Calculated properties

With r2SCAN+rVV10, we obtain for Be1 Te3 Zn2 (space group Cmc2₁) a compression modulus of 55 GPa.
Calculations on As1 Co1 Na1 (space group P4/nmm) with r²SCAN yield a compression modulus of 49 GPa.
Calculations on N4 O1 Ti5 (space group C2/m) with r²SCAN yield a compression modulus of 275 GPa.
With r²SCAN, we obtain for LaB6 (space group Pm-3m) a compression modulus of 180 GPa. As measured, LaB6 (Pm-3m) has a bulk modulus of 164 GPa (CaB6 type).
With r²SCAN, we obtain for B2 Zr1 (space group Cmmm) a compression modulus of 245 GPa. Experiment gives B2 Zr1 (P6/mmm) a bulk modulus of 218 GPa.
With r²SCAN, we obtain for La1 Sb4 Sc2 Th1 (space group R3̄m) a compression modulus of 68 GPa.
With r2SCAN+rVV10, we obtain for Hf1 O8 W2 (space group C2/c) a compression modulus of 121 GPa. Experiment gives Hf1 O8 W2 (α, P213) a bulk modulus of 69 GPa (298 K).
Calculations on Ga2 Hg1 O4 (space group Fd3̄m) with r²SCAN yield a compression modulus of 176 GPa.
With r2SCAN+rVV10, we obtain for Na1 O8 Sm1 W2 (space group I4̄) a compression modulus of 87 GPa.
With r²SCAN, we obtain for Cu1 Nb2 Zn5 (space group P4/mmm) a compression modulus of 140 GPa.
With r2SCAN+rVV10, we obtain for Al1 Mn1 Si1 (space group I4mm) a compression modulus of 191 GPa.
Calculations on F4 Li1 Lu1 (space group Pnma) with r²SCAN yield a compression modulus of 44 GPa. In the lab, F4 Li1 Lu1 (scheelite, I41/a) shows a bulk modulus of 85 GPa (298 K, Birch-Murnaghan fit, synchrotron powder XRD).
With r2SCAN+rVV10, we obtain for B1 Co1 (space group F4̄3m) a compression modulus of 185 GPa.
Calculations on Ni5O8 (space group Imm2) with r2SCAN+U yield a compression modulus of 151 GPa.
Calculations on Ba10 Hg1 O24 Pt1 V6 (space group P3) with r2SCAN+U yield a compression modulus of 55 GPa.
With r²SCAN, we obtain for H4 Lu2 O2 Sr1 (space group P3̄m1) a compression modulus of 85 GPa.
Calculations on Fe1 Mn1 (space group P4/mmm) with r²SCAN yield a compression modulus of 123 GPa.
Calculations on Ba2 Co1 O5 Y1 (space group P2₁/c) with r2SCAN+U yield a compression modulus of 87 GPa.
Calculations on B2 Ir2 Nb1 (space group R3m) with r²SCAN yield a compression modulus of 263 GPa.
With r2SCAN+rVV10, we obtain for Bi3 Br1 Sr4 (space group Pm3̄m) a compression modulus of 31 GPa.
Calculations on ReAlGe (space group P4/nmm) with r²SCAN yield a compression modulus of 206 GPa.
Calculations on CuFeS2 (space group I-42d) with r²SCAN yield a compression modulus of 83 GPa. Experiment gives CuFeS2 (I-42d) a bulk modulus of 77 GPa (chalcopyrite, tetragonal, 300 K, high-pressure powder neutron diffraction).
With r²SCAN, we obtain for Lu3 O6 Sm1 (space group Ia3̄) a compression modulus of 159 GPa.
With r²SCAN, we obtain for Ag3Cu3P2S8 (space group P1) a compression modulus of 71 GPa.